According to r²SCAN, Rb3Mn2Br7 (space group I4/mmm) (remark: not the ground state) has a largest local magnetic moment (spin contribution) of 4.616 Bohr magnetons.
According to PBEsol, a TiVO₄(010) slab (space group Imm2, #44) (film 3.8 angstroms in thickness) (remark: doubtful) has a largest local magnetic moment (spin contribution) of 0.447 Bohr magnetons.
At the DD-RSH-CAM level, rhodium substituting for copper (Rh_Cu) in delafossite YCuO₂ (space group R3̄m, #166) (doped with 25% rhodium) (remark: doubtful: differences from other cells or methods may come from unequal k-meshes, smearings or other settings) shows a largest local magnetic moment (spin contribution) of 1.503 Bohr magnetons.
According to CAM-B3LYP, Mg2Mn2TeSe3 (space group Fmm2) (remark: not the ground state) has a largest local magnetic moment (spin contribution) of 4.481 Bohr magnetons.
According to PBEsol, gadolinium substituting for tantalum (Gd_Ta) in rhombohedral Ba₂BiTaO₆ (on 1 of 4 sublattice sites) has a largest local magnetic moment (spin contribution) of 6.643 Bohr magnetons.
At the HSE06 level, P substituting for S (site 1 of 2) in Sc2S3 (space group C2/c) (1 in 30) (remark: doubtful: two programs disagree under PBEsol) shows a largest local magnetic moment (spin contribution) of 0.535 Bohr magnetons.
According to HISS, an orthorhombic barium vanadium sulfide(110) slab (film 17.2 angstroms in thickness) has a largest local magnetic moment (spin contribution) of 1.234 Bohr magnetons.
At the AM05+U level, Ba₃FeO₄ (space group R3̄c, #167) shows a largest local magnetic moment (spin contribution) of 3.664 Bohr magnetons.
At the LDA level, MgMnSe₂ (space group P4̄m2, #115) shows a largest local magnetic moment (spin contribution) of 4.109 Bohr magnetons, a magnetocrystalline anisotropy K per atom (K > 0 for an easy axis) of 0.036 meV/atom, a magnetocrystalline anisotropy energy density (positive for an easy axis) of 0.237 MJ/m³ and an orbital part of the moment on the most strongly magnetic element of 0.018 Bohr magnetons.
According to LDA, a neutral vacancy on the tin sublattice (V_Sn) in K₂CdSn (space group Cmcm, #63) (simulation box of 32 atoms) has a largest local magnetic moment (spin contribution) of 0.000 Bohr magnetons.
At the HISS level, SrMoF6 (space group R-3) shows a largest local magnetic moment (spin contribution) of 1.306 Bohr magnetons.
At the r²SCAN level, fluorine substituting for oxygen (F_O) (site 3 of 4) in lanarkite-type dilead molybdate (on 1 of 20 sublattice sites) (remark: doubtful: two programs disagree under PBEsol) shows a largest local magnetic moment (spin contribution) of 0.385 Bohr magnetons.
According to r²SCAN+rVV10, FeZrBr₆ (space group C2/m, #12) has a largest local magnetic moment (spin contribution) of 3.580 Bohr magnetons.
At the PBEsol+SOC level, the (11-20) surface of LaCoPoO6 (space group P312) (5.2 Å film) shows a largest local magnetic moment (spin contribution) of 1.164 Bohr magnetons and a largest magnitude of the atomic orbital moment μL of 0.012 Bohr magnetons.
At the r²SCAN level, a neutral vacancy on the chlorine sublattice (V_Cl) in RbNbAsO₅Cl (space group P4/nmm, #129) (simulation box of 36 atoms) (remark: doubtful) shows a largest local magnetic moment (spin contribution) of 0.386 Bohr magnetons.
According to r²SCAN, N substituting for O (site 2 of 8) in Ta2NbSbO10 (space group Cm) (10% N) (remark: doubtful: two programs disagree under PBEsol) has a largest local magnetic moment (spin contribution) of 0.580 Bohr magnetons.
When CuWO4 (P-1) is measured, the ordered moment is 0.67 μB (triclinic cuproscheelite, for Cu). At the BLYP level, triclinic copper tungstate (remark: not the ground state) shows a largest local magnetic moment (spin contribution) of 0.001 Bohr magnetons.
At the HSE06 level, UV₂O₆ (space group C2/m, #12) shows a largest local magnetic moment (spin contribution) of 1.432 Bohr magnetons.
According to r²SCAN+D3(BJ)-ATM, scandium substituting for barium (Sc_Ba) (6-fold site) in mazorite (Ba₃P₂O₈) (doped with 16.7% scandium) (remark: doubtful: the cells may differ in a second way, such as a distortion that only some of them made, so their differences needn't come from the stated change) has a largest local magnetic moment (spin contribution) of 0.664 Bohr magnetons.
At the r²SCAN+D3(BJ)-ATM level, the (010) surface of Cs4RhO4 (space group C2/m) (9.9 Å film) shows a largest local magnetic moment (spin contribution) of 1.449 Bohr magnetons.
At the PBEsol+U level, the (100) facet of PuOBr (plutonium oxybromide) (space group P4/nmm, #129) (film 8.1 angstroms in thickness) shows a largest local magnetic moment (spin contribution) of 4.295 Bohr magnetons.
At the PBEsol level, Y15RuO24 (space group R-3) shows a largest local magnetic moment (spin contribution) of 0.708 Bohr magnetons.
According to HISS, an AcCuTeO₆(112̄0) slab (space group P312, #149) (film 10.4 angstroms in thickness) has a largest local magnetic moment (spin contribution) of 1.139 Bohr magnetons.
According to mBEEF, selenium substituting for oxygen (Se_O) (site 1 of 2) in Rh2O3(II)-type iron(III) oxide (space group Pbcn, #60) (on 1 of 24 sublattice sites) has a largest local magnetic moment (spin contribution) of 4.154 Bohr magnetons.
At the HSE12s level, AgMnSe₂ (space group R3m, #160) (remark: not the ground state) shows a largest local magnetic moment (spin contribution) of 4.328 Bohr magnetons.
At the AM05 level, vanadium substituting for titanium (site 1 of 2) in La₂Ti₂SiO₉ (space group C2/m, #12) (on 1 of 4 sublattice sites) shows a largest local magnetic moment (spin contribution) of 0.812 Bohr magnetons.
According to r²SCAN+D3(BJ), molybdenum substituting for germanium (Mo_Ge) in Zr₃GeO₈ (space group I4̄2m, #121) (on 1 of 4 sublattice sites) (remark: doubtful: differences from other cells or methods may come from unequal k-meshes, smearings or other settings) has a largest local magnetic moment (spin contribution) of 1.155 Bohr magnetons.
At the rVV10 level, a two-dimensional structure of Ca₂MnBr₆ (space group C2/m, #12) (thickness of 2 layers) shows a largest local magnetic moment (spin contribution) of 4.529 Bohr magnetons.
According to PBEsol, a (100) slab of Rb₃NiO₂ (film thickness ~9 Å) has a largest local magnetic moment (spin contribution) of 0.854 Bohr magnetons.
According to r²SCAN, tellurium substituting for bromine (Te_Br) in RbBrF₂ (space group P6₃/mmc, #194) (on 1 of 8 sublattice sites) (remark: doubtful: two programs disagree under PBEsol) has a largest local magnetic moment (spin contribution) of 0.463 Bohr magnetons.
According to vdW-DF, a wolframite nickel tungstate(010) slab (film 16.9 angstroms in thickness) (remark: not the ground state) has a largest local magnetic moment (spin contribution) of 1.574 Bohr magnetons.
At the r²SCAN level, a neutral Te-on-Hg antisite in CsRbHgTe (space group F-43m) (32-atom cell) (remark: doubtful) shows a largest local magnetic moment (spin contribution) of 0.794 Bohr magnetons.